First-principles data

According to r2SCAN+rVV10 shifted to the HSE06 gap, RbCrP2Se4S3 (space group C2, #5) has a refractive index at 589 nm nearly normal to the ab plane of 2.46, a refractive index along the b axis at 589 nm of 2.69 and a refractive index n at 3° from [100] (λ = 589 nm) of 2.70. According to r²SCAN, Co2TiIn (space group P4/mmm, #123) has an average interband contribution to Im(ε) in the 800–2500 nm range of 13. According to r2SCAN+rVV10, Ba2Pd2Bi (space group Immm, #71) has a main component V_zz of the EFG tensor at Ba of 8.46 ×10²¹ V/m², a η_Q(Ba) of 0.49, a magnitude of e²qQ/h at the Ba site of 48.3 MHz, a highest-frequency Ba NQR line of 25.1 MHz, a main component V_zz of the EFG tensor at Pd of 12.9 ×10²¹ V/m² and a η_Q(Pd) of 0.22. At the r²SCAN level, Mg5Pd2 (space group P6_3/mmc, #194) shows a cell volume per atom of 18.9 Å3/atom. When Mg5Pd2 (P63/mmc) is measured, the volume is 18.86 Å³/atom (diffraction). According to r²SCAN, Sr2RuNbO6 (space group I4/m, #87) has a width of the photon-energy range with hyperbolic dispersion of 0.09 eV and an average interband contribution to Im(ε) in the 800–2500 nm range of 0.10. According to r²SCAN, La3Ta2As2N4 (space group I4/mmm, #139) has a calculated electronic band gap E_g with SOC included of 0.00 eV. At the r2SCAN+U+rVV10 level, MnC2O4·2H2O (space group C2/c, #15) shows an effective mass of electrons of 3.20 m_e. According to r2SCAN+rVV10, Fe2Te (space group P-3m1, #164) has a logarithmic volume derivative of the magnetic moment of 0.22 and a bulk modulus −V(∂P/∂V) of 37.0 GPa. According to r2SCAN+U+rVV10, CsYVCl6 (space group P312, #149) has a valence-band hole effective mass within the ab plane of 46 m_e. According to r2SCAN+rVV10, RbKTe2 (space group P-62m, #189) has a bulk modulus divided by modulus of rigidity of 2.14, a compressional wave velocity of 2.61 km/s, a transverse speed of sound of 1.40 km/s, a v_m of 1.56 km/s, a Debye temperature (Θ_D) of 131 K and a lower limit of lattice thermal conductivity of 0.24 W/m·K. At the r2SCAN shifted to the HSE06 gap level, Na2DyBiS4 (space group P2/m, #10) shows a static index of refraction (electronic only) of 2.53, an electronic contribution to the dielectric constant of 6.41, a RI at 589 nm of 2.73, a birefringence in the long-wavelength limit of 0.187, a birefringence value (Δn) at λ = 589 nm of 0.249 and a V-number of 9.9. At the r²SCAN level, Y8Ge3SeS4 (space group R-3m, #166) shows a colour parameter L* of 64, a redness (a*) of 1, a colour coordinate b* of 2 and a chroma C* of 2. According to r2SCAN shifted to the HSE06 gap, Pb2UO5 (space group C2/c) has a static index of refraction (electronic only) of 2.25, an electronic contribution to the dielectric constant of 5.08, a RI at 589 nm of 2.34, a birefringence in the long-wavelength limit of 0.132, a birefringence value (Δn) at λ = 589 nm of 0.143 and a V-number of 20. At the r²SCAN level, LaNiCN (space group P4/nmm) shows a reflectance (λ = 450 nm) of 36 %, a reflectance (λ = 550 nm) of 31 %, a reflectance (λ = 633 nm) of 26 % and a reflectance (λ = 650 nm) of 25 %. At the r²SCAN level, Fe5Ge2 (space group C2/m) shows a logarithmic volume derivative of the magnetic moment of 0.69 and a bulk modulus −V(∂P/∂V) of 141 GPa. At the r2SCAN+rVV10 level, C13H17N3OS (space group P-1, #2) shows an effective mass of electrons of 4.00 m_e. According to r²SCAN, CrZn2Ga (space group P4/mmm, #123) has a N(E_F) of 0.28 per eV per atom. At the r²SCAN level, Ca2CuSi2 (space group C2/m, #12) (remark: metallic, and in good metals electrons carry most of the heat) shows a bulk modulus divided by modulus of rigidity of 1.34, a compressional wave velocity of 6.15 km/s, a transverse speed of sound of 3.76 km/s, a v_m of 4.15 km/s, a Debye temperature (Θ_D) of 453 K and a lower limit of lattice thermal conductivity of 1.0 W/m·K. According to r²SCAN, SrZn2GaAl (space group Imm2, #44) has an average QTAIM atomic volume of Sr of 19.0 Å3, an average QTAIM atomic volume of Zn of 20.7 Å3, an average QTAIM atomic volume of Ga of 25.9 Å3 and an average QTAIM atomic volume of Al of 15.0 Å3. At the r²SCAN level, V6SnAs (space group Pm-3) shows a bulk modulus B_0 of 189 GPa. At the HSE level, Ba4AsNI2 (space group P2/m, #10) shows a calculated band gap E_g of 1.61 eV. According to r²SCAN, Sr2Pt2Zn (space group C2/c, #15) has a minimum Pt–Zn interatomic distance of 2.61 Å and a minimum Sr–Pt interatomic distance of 3.14 Å. At the r²SCAN level, Mg2TiIn4 (space group I4/mmm) shows a 3d-projected local density of states at the Fermi level per eV per titanium atom of 0.66, a 5s-projected local density of states at the Fermi level per eV per indium atom of 0.028 and a 5p-projected local density of states at the Fermi level per eV per indium atom of 0.26. At the r²SCAN level, Sr4Zn3In (space group Pmm2, #25) shows a main component V_zz of the EFG tensor at In of -9.57 ×10²¹ V/m², a η_Q(In) of 0.78, a magnitude of e²qQ/h at the In site of 179 MHz and a highest-frequency In NQR line of 28.3 MHz.